r²SCAN+rVV10 predicts that GeV2S4Se2 (#164) has a net spin moment of 0.23 μB/atom.
PBEsol+SOC predicts that Fe2RuAl3 (#123) has a net spin moment of 0.27 μB/atom.
vdW-DF-cx+U predicts that EuMn2As2 (#164) (remark: not the ground state) has a net spin moment of 2.28 μB/atom.
DFT (r2SCAN) predicts that Er2BiN2 (#139) (at the lattice parameters of Er2BiO2) has a net spin moment of 1.39 μB/atom.
vdW-DF2 predicts that Ba2MnTeO6 (#225) (remark: not the ground state) has a net spin moment of 0.49 μB/atom.
DFT (LDA) gives L10 MnPd a net spin moment of 0.00 μB/atom.
DFT (r2SCAN) predicts that Eu2Cu2SiGe (P-6m2) (on the lattice of Ca2Cu2SiGe) (remark: doubtful: it relaxed to a cell whose proportions differ from the given one's by over 8%) has a net spin moment of 2.22 μB/atom.
DFT (PBEsol) gives V2TaCrNb2C6 (#5) (remark: not the ground state) a net spin moment of 0.10 μB/atom.
MS0 predicts that MnFe2Si (#225) (+1.5% strain along [001], no Poisson relaxation) has a net spin moment of 0.75 μB/atom. Experiment gives unstrained MnFe2Si (Fm-3m) a saturation moment per atom of 0.65 μB (magnetization).
r²SCAN+rVV10 gives vanadium disulfide (#205) (at the lattice parameters of MnS2) a net spin moment of 1.00 μB/atom.
sX-LDA gives VClBr3 (#31) (at a pressure of 4 GPa) a net spin moment of 0.20 μB/atom.
DFT (PBEsol) gives Ti3Zn2Cd (#65) a net spin moment of 0.22 μB/atom.